Calculated properties

C₂HfN₃Nb₄ (space group R3m, no. 160), +1.6% equibiaxial strain in (0001) by GGA-PBEsol → mean atomic volume 11.1 Å³/atom
HgSe₆Zn₅ (space group Pm, no. 6), -1% equibiaxial strain in (001) by r²SCAN → lattice parameter a 6.977 angstrom, b-axis lattice constant 4.018 angstrom, cell length c 10.04 angstrom, crystallographic density Dx 5.905 g/cm^3, average nearest-neighbor distance 2.458 angstrom, shortest Hg–X distance (X in the first shell) 2.621 angstrom
double perovskite Cs2AgInBr6 (space group Fm-3m) by GGA-PBEsol → mean atomic volume 32.5 Å³/atom
Cl₆CrV, 2D slab, uniaxially strained in-plane by +1%, normal to a shortest lattice vector by GGA-PBEsol (remark: doubtful: the cells may differ in a second way, such as a distortion that only some of them made, so their differences needn't come from the stated change) → strain energy -0.001 meV/atom, uniaxial stress (tension positive) 0.394 N/m
ClPZr (space group P3m1, no. 156) by PET-OMat-S+D3(BJ) (machine-learned potential) → polycrystalline shear modulus in the Voigt-Reuss-Hill approximation 21.55 GPa, isotropic Young's modulus in the Voigt–Reuss–Hill (VRH) scheme 53.43 GPa, elastic modulus C11 109.0 GPa, elastic modulus C12 25.67 GPa, elastic modulus C13 10.90 GPa, elastic modulus C33 38.32 GPa
AlInO₃ (space group R32, no. 155), +1% equibiaxial strain in (101̄0) by GGA-PBE → computed VBM–CBM gap 2.54 eV
GeRu₂Si (space group P4/mmm, no. 123), +2% equibiaxial strain in (110) by r²SCAN → mean density of states in a window of roughly ±0.2 eV centred on EF 0.159 states/eV per atom, average vF 7.803 10⁵ m/s, strain energy 10.79 meV/atom, ⟨σ∥⟩ (tension positive) 6.358 GPa
GeHfSiTe₈V, 2D slab by GGA-PBE → largest local magnetic moment (spin contribution) 1.204 μB
CdHfO₇Si₂ (space group C2, no. 5), -1.6% equibiaxial strain in (100) by GGA-PBEsol → computed VBM–CBM gap 3.66 eV
Ge₅S₃Se₅Sn₃, 2D slab by optB88-vdW (remark: doubtful) → IP 5.14 eV
Cd₃EuZn₈ (space group I4₁/amd, no. 141) by PBE+U → mean atomic volume 18.7 Å³/atom
Bi₃GeSbTe₇ (space group P3m1, no. 156), at p = 1 GPa by HSE (remark: doubtful: the step to a band edge, which was taken from another method's bands, may not hold here) → computed VBM–CBM gap 0.53 eV
BNi₆Pb₂ (space group P6̄2m, no. 189) by r²SCAN → computed VBM–CBM gap 0.00 eV
cubic MoO₆Sr₂Zn, +1.5% equibiaxial strain in (110) by PBE0@PBE → computed VBM–CBM gap 4.70 eV [experimental value: unstrained MoO6Sr2Zn (I4/m): band gap = 2.7 eV (powder, diffuse reflectance)]
NbO₄Ru (space group Cmmm, no. 65), +1% equibiaxial strain in (001) by GGA-PBEsol → mean density of states in a window of roughly ±0.2 eV centred on EF 0.686 states/eV per atom, spin polarization near the Fermi level -40.28 %, largest local magnetic moment (spin contribution) 0.433 μB, strain energy 1.317 meV/atom, ⟨σ∥⟩ (tension positive) 0.429 GPa
Ti2Ga (space group P63/mmc), +2% uniaxial strain along [11-20], other dimensions held by PET-OMat-S (machine-learned potential) → strain energy 3.913 meV/atom, axial stress under uniaxial loading (tensile positive) 3.789 GPa
cubic Na₃PSe₄ (space group I4̄3m, no. 217) by GGA-PBE → formation enthalpy -0.76 eV/atom
wurtzite-derived N₂SiZn, (001) plane strained biaxially by +1%, remaining dimensions unchanged by PBE0@PBE → computed Eg (direct) 5.777 eV
HfNb3N4 (space group Imm2), +3% biaxial strain in the (100) plane by GGA-PBEsol → mean atomic volume 11.1 Å³/atom
tetragonal MoSi₂, +2.4% strain applied along the [001] axis by GGA-PBE → mean density of states in a window of roughly ±0.2 eV centred on EF 0.108 states/eV per atom, strain energy 10.24 meV/atom, axial stress under uniaxial loading (tensile positive) 9.946 GPa
CdSe₂Zn (space group I4̄2d, no. 122) by HSE06@PBE → computed Eg (direct) 1.597 eV [experimental value: CdSe2Zn (alloy, F-43m): band gap = 2.1 eV (experimental value quoted from Adachi's 2009 compilation)]
Sn₃Y (space group Fm3̄m, no. 225), lattice fixed to that of YCd₃ by PW91 → lowest zone-center optical phonon frequency (negative if imaginary) 109.0 cm-1
AsIn₃NP (space group Imm2, no. 44) by PET-MAD-S 1.6 (machine-learned potential) → mean atomic volume 22.6 Å³/atom
cubic HfO₂ by GGA-PBEsol → computed Eg (direct) 3.737 eV [experimental value: HfO2 (monoclinic, P21/c): smallest direct gap = 5.61 eV (powder, 300 K, diffuse reflectance)]
I₆PbSrTl₂ (space group C2/m, no. 12), -3% equibiaxial strain in (001) by r²SCAN → lattice parameter a 14.88 angstrom, b-axis lattice constant 4.560 angstrom, cell length c 12.27 angstrom, crystallographic density Dx 5.848 g/cm^3, average nearest-neighbor distance 3.275 angstrom, shortest I–X distance (X in the first shell) 3.213 angstrom
C₅Si₄Sn (space group R3m, no. 160), -1.5% equibiaxial strain in (101̄0) by PET-MAD-S 1.6 (machine-learned potential) → strain energy 7.812 meV/atom, ⟨σ∥⟩ (tension positive) -7.443 GPa
Bi₃SbTe₆, 2D slab by PET-MAD-S 1.6+D3(BJ) (machine-learned potential) → formation enthalpy -0.19 eV/atom
IKPtS₆ (space group P3̄1c, no. 163) by GGA-PBE → computed VBM–CBM gap 0.16 eV
Co₂IrRh (space group R3̄m, no. 166) by vdW-DF2 → mean atomic volume 14.0 Å³/atom
Co5Pd (space group P-3m1), -0.8% uniaxial strain along [1-100] by GGA-PBEsol → lattice parameter a 2.516 angstrom, cell length c 24.34 angstrom, crystallographic density Dx 9.927 g/cm^3, average nearest-neighbor distance 2.437 angstrom, shortest Pd–X distance (X in the first shell) 2.516 angstrom, longest Pd–X distance (X = first-shell neighbor) 2.852 angstrom
TiVO4 (space group Cmmm), -2% uniaxial strain along [001] by GGA-PBEsol → mean density of states in a window of roughly ±0.2 eV centred on EF 0.444 states/eV per atom, spin polarization near the Fermi level 95.57 %, largest local magnetic moment (spin contribution) 0.933 μB
WRu (space group P4/mmm) by GGA-PBEsol (remark: without LO-TO splitting) → highest-frequency Γ mode without LO–TO splitting 214 cm-1